Computed values

| Compound | Symmetry | Case | Theory | Remark | Result | experiment |
|---|---|---|---|---|---|---|
| Ta3Nb2VN6 | P321 | - | vdW-DF-cx | doubtful: it includes the strain energy of another functional's geometry | enthalpy of formation -1.36 eV/atom | - |
| chalcostibite CuSbS2 | Pnma | (100) surface, 15.0 Å film | DFT-PBEsol | - | valence band maximum below the vacuum level 5.10 eV | CuSbS2 (Pnma): ionisation energy = 4.98 eV (thermally treated, after in vacuo surface cleaning, residual Na and oxide, XPS) |
| lanthanum cobalt silicide LaCoSi | - | slab cut parallel to the (100) plane, about 8 Å thick (on the ordered crystal's own axes), with Sn for the outermost Si | DFT-r2SCAN | - | E_vac − E_F 3.05 eV | - |
| Hf3Ru2 intermetallic | P-3 | point defect Co_Ru (8-fold site), 1 in 12 | DFT-PBE | - | near-Fermi-level density of states (DOS, window half-width ≈ 0.4 eV) 0.874 states/eV per atom | - |
| SiGe | P1 | - | DFT-PBE | - | lattice parameter along the a axis 3.975 Å; b-axis lattice constant 7.940 Å; unit-cell parameter c 8.857 Å | - |
| hafnium zirconium titanium oxide HfZr2TiO8 | I-4 | neutral point defect V_O (3-fold site), 24-atom cell | DFT-PBE | - | computed widest band gap in the vicinity of the Fermi level 2.280 eV; computed gap between the highest occupied and lowest unoccupied levels 0.528 eV | - |
| InAl6P5As2 | Imm2 | point defect Ge_P (site 2 of 5), 10% Ge | PBEsol0 | doubtful | cell spin magnetic moment 0.500 Bohr magnetons; largest on-site spin moment 0.130 Bohr magnetons | - |
| W6C5 | C2/m | - | DFT-PBEsol | - | near-Fermi-level density of states (DOS, window half-width ≈ 0.4 eV) 0.342 states/eV per atom; Hill shear modulus 212.5 GPa; modulus of elasticity (Hill average) 537.6 GPa; Hill-averaged Poisson ratio 0.265; polycrystalline P-wave velocity 6.397 km s⁻¹; transverse elastic wave velocity in the polycrystal 3.617 km s⁻¹ | - |
| zirconium niobium carbide ZrNbC2 | R-3m | neutral point defect V_Zr, 28-atom cell, from the pure elements | DFT-r2SCAN | - | formation enthalpy 6.60 eV | - |
| Hg2SeTe | P3m1 | - | DFT-PBE | - | lattice parameter along the a axis 4.566 Å; unit-cell parameter c 7.477 Å; mass per unit volume 7.476 g/cm^3; mean NN distance 2.758 Å; minimum interatomic distance 2.715 Å | - |
| vanadium aluminum oxide V2AlO4 | Imma | point defect Ti_V (6-fold site), 1 in 8 | DFT-PBEsol | - | near-Fermi-level density of states (DOS, window half-width ≈ 0.4 eV) 0.495 states/eV per atom; near-E_F spin polarization 80.05 %; cell spin magnetic moment 18.89 Bohr magnetons; largest on-site spin moment 1.806 Bohr magnetons | - |
| strontium lead titanium oxide SrPbTi2O6 | I-42m | - | DFT-PBE | - | enthalpy of formation -2.72 eV/atom | - |
| Si3GeO8 | C2 | neutral Si vacancy (site 2 of 2), 48-atom cell | PBE0@PBE | - | computed widest band gap in the vicinity of the Fermi level 3.244 eV; computed gap between the highest occupied and lowest unoccupied levels 2.403 eV; cell spin magnetic moment 4 Bohr magnetons; largest on-site spin moment 0.543 Bohr magnetons | - |
| Cd6S5Se | P3m1 | point defect Ag_Cd (site 3 of 6), 16.7% Ag | r²SCAN+D3(BJ) | doubtful | cell spin magnetic moment 0.198 Bohr magnetons; largest on-site spin moment 0.071 Bohr magnetons | - |
| Ga8Se5S3 | Cm | neutral point defect V_Se (site 1 of 5), 32-atom cell, from the pure elements | DFT (LDA) | doubtful: it includes the strain energy of another functional's geometry | formation enthalpy 3.02 eV | - |
| kesterite Cu2ZnSnSe4 | I-4 | neutral Cu-on-Sn antisite, 32-atom cell | DFT-PBE | - | average outward breathing displacement of the defect's nearest neighbours -0.178 Å; maximum host-atom displacement 0.183 Å | - |
| RuCuAl intermetallic | F-43m | (110)-oriented surface, 7.9 Å film | DFT-r2SCAN | - | E_vac − E_F 4.43 eV | - |
| tungsten iridium oxide WIrO4 | I41md | neutral point defect Ir_W, 24-atom cell | DFT-r2SCAN | - | average outward breathing displacement of the defect's nearest neighbours 0.053 Å; maximum host-atom displacement 0.086 Å | - |
| Hf2TaNbTi4O16 | Imm2 | - | MACE-MPA-0 (machine-learned potential) | - | cell volume per atom 11.7 Å^3/atom | - |
| (110)-oriented 3C-silicon carbide surface | - | 15.4 Å film, hydrogen-capped | HSE06@PBE | - | valence band maximum below the vacuum level 5.64 eV | - |
| PbGe2Si9C12 | P3m1 | - | PW91 | - | directional harmonic mean hole mass ⟨1/m_h*⟩⁻¹ 0.849 m_e | - |
| (11-20)-oriented Ga2NAs surface | P3m1 | 9.0 Å film | DFT (LDA) | doubtful: it includes the strain energy of another functional's geometry | specific surface energy 0.22 J m⁻² | - |
| perovskite KTO | - | neutral point defect V_O, 35-atom cell, from the pure elements | SevenNet-0+D3(BJ) (machine-learned potential) | - | formation enthalpy 5.69 eV | - |
| copper thallium telluride Cu2TlTe2 | I4/mmm | (100)-oriented surface, 7.8 Å film | DFT-PBEsol | - | near-Fermi-level density of states (DOS, window half-width ≈ 0.2 eV) 0.515 states/eV per atom | - |
| Sb4Se3Te3 | Cm | - | DFT-PBEsol | - | mean nearest-neighbour distance of Se 2.737 Å | - |
| NbCr2Ga intermetallic | Ama2 | - | vdW-DF | - | near-Fermi-level density of states (DOS, window half-width ≈ 0.4 eV) 0.883 states/eV per atom | - |
| tantala (Ta2O5) | Cmmm | (010)-oriented surface, 6.6 Å film | HSE06@PBE | - | conduction band minimum below the vacuum level 3.11 eV | Ta2O5 (phase not stated): electron affinity = 3.3 eV |
| hafnium zirconium vanadium nitride HfZrVN3 | P3m1 | point defect W_Zr, 1 in 4 | DFT-PBEsol | - | near-E_F spin polarization -2.04 %; cell spin magnetic moment 0.388 Bohr magnetons; largest on-site spin moment 0.484 Bohr magnetons | - |
| Cd2Mg2S3Se | Pmm2 | Bi substituting for Mg (next to 4 S), 25% Bi | DFT-HSE06 | - | computed gap between the highest occupied and lowest unoccupied levels 0.231 eV; largest on-site spin moment 0.357 Bohr magnetons | - |
| SnSiO4 | Cmmm | - | DFT-PBEsol | - | cell volume per atom 10.0 Å^3/atom | - |
| LaSbTe | P4/nmm | - | DFT-r2SCAN | - | lattice parameter along the a axis 4.413 Å; unit-cell parameter c 9.742 Å | a = 4.44 Å |
| In2Ga2AlSb5 | Cm | - | MACE-MPA-0 (machine-learned potential) | - | Hill shear modulus 21.93 GPa; modulus of elasticity (Hill average) 56.69 GPa; Hill-averaged Poisson ratio 0.293; empirical Vickers hardness estimate 3.311 GPa; polycrystalline P-wave velocity 3.798 km s⁻¹; transverse elastic wave velocity in the polycrystal 2.056 km s⁻¹ | - |